Simulation summary

2H delafossite CuGaO₂ by LDA → computed smallest direct gap 1.781 eV [expt.: CuGaO2 (Pna21): optical gap 1.47 eV (at an unstated temperature, by diffuse reflectance, on a powder)]
monoclinic Mg₂GeSiO₆ (No. 9), +3.6% uniaxial strain parallel to [010] by TPSS → mean electron effective mass 0.44 electron masses
monoclinic TiTa₂NbN₄ (No. 10), pressurized to 6 GPa by WC → density of states within about 0.2 eV of the Fermi level 0.431 states/eV per atom
rhombohedral Y₂O₃ (No. 167) by HSE03 → computed smallest direct gap 5.861 eV [expt.: Y2O3 (Ia-3): band gap 5.8 eV]
InGa2PAs2 (P3m1) by PBE → bulk modulus 59 GPa
wurtzite ZnO, (0001) plane strained biaxially by -0.75% by Tersoff (force field) → volume 11.7 Å³ per atom [expt.: unstrained ZnO (P63mc): volume 11.90 Å³/atom (293 K, diffraction)]
YAl3N4 (Cm), on the lattice of InAl3N4 by B3LYP → computed band gap 4.64 eV
V2HfMoSe8 (Cmmm) by SCAN → density of states within about 0.4 eV of the Fermi level 0.480 states/eV per atom, spin polarisation near the Fermi level 73.02 %, largest spin moment on one atom 1.750 μB
CsNaSe (P4/nmm) by PBEsol → lowest optical phonon at the zone centre (negative if imaginary) 48.69 cm⁻¹, mean electronic relative permittivity 4.250, long-wavelength refractive index (mean over directions) 2.062, birefringence (extraordinary less ordinary index) -0.008
ScCu2InO4 (P-3m1) by PBE → bulk modulus 127 GPa
ZrTiO4 (Cmmm) by LDA → volume 11.2 Å³ per atom
trigonal AlBNSb (No. 156) by LAK → formation energy -0.17 eV per atom